Simulation summary

We ran PBEsol on Ni2AuAlSb2 (R3m) and found that its volume is 17.5 Å³ per atom.
We ran LDA on monoclinic Sn2Cd2SeTe3 (No. 6) (lattice parameters set to Sn2Ge2SeTe3 values) and found that its density of states within about 0.2 eV of the Fermi level is 0.231 states/eV per atom.
When orthorhombic InLi3Se2 (No. 67) (under 0.5 GPa pressure) is calculated with MACE-MPA-0 (machine-learned potential), the volume is 25.0 Å³ per atom.
When orthorhombic KLaZr2O6 (No. 25) is calculated with PBE, the lattice constant a is 4.136 Å, the lattice constant b is 8.369 Å, the lattice constant c is 4.190 Å, the density is 5.225 g/cm³ and the mean distance to the nearest neighbour is 2.193 Å.
When cubic BaSrZr2O6 (No. 225) is calculated with PBEsol, the calculated band gap is 3.22 eV.
We ran revPBE on tetragonal KScF4 (No. 119) and found that its mean electron mass is 2.08 electron masses.
We ran PBE on GaAlP2 (Pmn21) and found that its volume is 20.9 Å³ per atom.
We ran PBEsol on rhombohedral RhCo3 (No. 166) and found that its volume is 11.4 Å³ per atom.
When rhombohedral Li2TaSbO6 (No. 146) is calculated with PBEsol, the elastic Debye temperature is 601.4 K.
We ran rSCAN on WMoTe4 (P-6m2) (remark: doubtful: it includes the strain energy of another functional's geometry) and found that its energy of formation is -0.22 eV per atom.
When HfVO4 (Cmmm) (-0.8% uniaxial strain along [100]) is calculated with PBE, the volume is 11.4 Å³ per atom.
We ran PBE on monoclinic Co3Ni5Si8 (No. 6) (-1% [001] uniaxial strain) and found that its volume is 12.0 Å³ per atom.
When LaYO3 (P3m1) is calculated with MACE-MPA-0 (machine-learned potential), the volume is 15.3 Å³ per atom.
We ran PBE on wurtzite AlP and found that its calculated band gap is 1.96 eV. Experimentally, AlP (zincblende, F-43m) has a band gap of 2.45 eV (298 K, indirect).
We ran AM05 on rhombohedral ScAlO3 (No. 167) (under 15 GPa pressure) and found that its calculated band gap is 4.07 eV.
We ran MACE-MPA-0 (machine-learned potential) on PbSnO3 (R32) and found that its energy of formation is -1.46 eV per atom.
When tetragonal Al4AsPN2 (No. 111) is calculated with PBEsol, the volume is 15.2 Å³ per atom.
We ran r2SCAN on tetragonal Sr2CuTeO6 (No. 87) and found that its largest spin moment on one atom is 0.677 μB. Measurements on it find an ordered moment of 0.69 μB (tetragonal double perovskite, powder, for Cu, 1.5 K, neutron diffraction).
When tetragonal YSc4N5 (No. 139) is calculated with r2SCAN, the energy of formation is -2.10 eV per atom.
When hexagonal Ga3N2P (No. 186) is calculated with PBEsol, the energy of formation is -0.32 eV per atom.
We ran MACE-MPA-0 (machine-learned potential) on Ti3Cu2Al2 (I4mm) and found that its bulk modulus is 130 GPa.
When monoclinic ordered Hf0.25Ti0.75Si (No. 6) (under biaxial strain of +1.5% in the (001) plane) is calculated with PET-OMAD-S (machine-learned potential), the energy relative to the unstrained cell is 5.602 meV/atom and the mean in-plane stress, positive in tension is 3.917 GPa.
We ran PBE on V3Nb2C5 (I4/mmm) and found that its volume is 10.0 Å³ per atom.
We ran PBEsol on Ti4CN3 (R-3m) (-1.5% biaxial strain in the (0001) plane) and found that its lattice constant a is 2.943 Å, its lattice constant c is 29.61 Å, its density is 5.505 g/cm³, its mean distance to the nearest neighbour is 2.093 Å, its shortest distance from N to its first shell of neighbours is 2.088 Å and its longest distance from N to its first shell of neighbours is 2.120 Å.